Simulation summary

formula & symmetry & case & functional & remark & result & experiment \\
\hline
half-Heusler PtTiGe & - & - & DFT (PBEsol) & - & lattice constant a 5.920 Å & a = 5.935 Å (powder, diffraction) \\
GaAl & Pm & Ge substituting for Al (next to 8 Al and 4 Ga), 1 in 16 & DFT (PBEsol) & - & lattice constant a 4.871 Å; lattice constant b 3.040 Å; lattice constant c 9.429 Å; mean distance from the doped site to its 12 nearest neighbours 2.902 Å; change in volume per atom 0.344 % & - \\
Sn2GeSSe5 & - & sheet & DFT (PBEsol) & - & lattice constant a 3.708 Å; lattice constant b 19.20 Å; height between the outermost atoms 3.246 Å & - \\
Mo$_2$SSe$_2$Te & P3m1 & - & r2SCAN+D3(BJ) & - & lattice constant a 3.323 Å; lattice constant c 26.23 Å & - \\
B1 lead(II) telluride & - & - & DFT (r2SCAN) & - & lattice constant a 6.536 Å & a = 6.46 Å (single crystal, 300 K) \\
YTeCl & P63mc & - & DFT (r2SCAN) & - & lattice constant a 4.259 Å; lattice constant c 12.51 Å; density 4.260 g/cm³; mean distance to the nearest neighbour 2.883 Å; shortest distance between two atoms 2.831 Å & - \\
AlLaSc$_2$O$_6$ & R3 & Cd$_\text{Al}$, 1 out of 4 & DFT (PBE) & - & lattice constant a 5.475 Å; lattice constant c 14.57 Å; mean distance from the doped site to its 6 nearest neighbours 2.349 Å; change in volume per atom 2.720 % & - \\
perovskite potassium trifluoronickelate & Pm$\bar{3}$m & Ba$_\text{K}$, with 12.5% barium & DFT (PBEsol) & doubtful: the cells may be in different spin or electronic states, so their differences needn't come from the stated change & lattice constant a 4.030 Å; mean distance from the doped site to its 12 nearest neighbours 2.784 Å; change in volume per atom 5.976 % & - \\
germanium(II) sulfide & - & P$_\text{S}$ in a sheet, 1 out of 16 & DFT (PBEsol) & - & lattice constant a 3.719 Å; lattice constant b 3.960 Å; height between the outermost atoms 2.620 Å; mean distance from the doped site to its 3 nearest neighbours 2.500 Å; change in area per atom -1.442 % & - \\
AlBNP & P$\bar{6}$m2 & with +1.5% equibiaxial strain parallel to (0001) in the ordered crystal's frame & PBE+D3(BJ) & - & lattice constant a 3.208 Å; lattice constant c 6.447 Å & - \\
Mo$_6$BaS$_8$ & R$\bar{3}$ & - & DFT (r2SCAN) & - & lattice constant a 9.368 Å; lattice constant c 11.85 Å & a = 9.31, c = 11.7 Å (rhombohedral, hexagonal axes) \\
tetradymite-type Sb$_2$SeTe$_2$ & - & I$_\text{Te}$, 1 out of 14 & PBE+D3(BJ) & - & lattice constant a 4.230 Å; lattice constant c 28.99 Å; mean distance from the doped site to its 3 nearest neighbours 3.181 Å; change in volume per atom 1.071 % & - \\